{"formula": "NbK3O4", "sg": "I4/mmm", "xc": "MACE-MPA-0 (machine-learned potential)", "lowest ω_opt(Γ) (< 0 if imaginary) [1/cm]": -470.8}
{"formula": "calcium metaniobate", "sg": "C2/m", "xc": "HSEsol", "lowest ω_opt(Γ) (< 0 if imaginary) [1/cm]": 148.8}
{"formula": "Al2STe2", "sg": "Imm2", "xc": "DD-RSH-CAM", "calculated band gap [eV]": 3.63}
{"formula": "BiLiNa2", "sg": "P63/mmc", "xc": "PBEsol", "lowest ω_opt(Γ) (< 0 if imaginary) [1/cm]": 39.71}
{"formula": "zirconium mononitride", "sg": "P-62m", "measured": "ZrN (Fm-3m): volume 11.99 Å³/atom (diffraction)", "xc": "MACE-MPA-0 (machine-learned potential)", "V/N [Å³/atom]": 13.3}
{"formula": "Au2RhRu", "sg": "F222", "xc": "optB86b-vdW", "mean density of states in a window of roughly ±0.4 eV centred on E_F [states/eV per atom]": 1.337}
{"formula": "Ga2InSbN4", "sg": "R3m", "xc": "HSE06", "calculated band gap [eV]": 0.00}
{"formula": "ScYRb2SeS3", "sg": "Pm", "xc": "HSE06", "ρ_calc [g/cm³]": 3.736, "mean NN distance [Å]": 2.832, "a-axis length [Å]": 6.927, "length of lattice vector b [Å]": 4.003, "unit-cell parameter c [Å]": 8.044, "interaxial angle β in the conventional cell [°]": 107.0}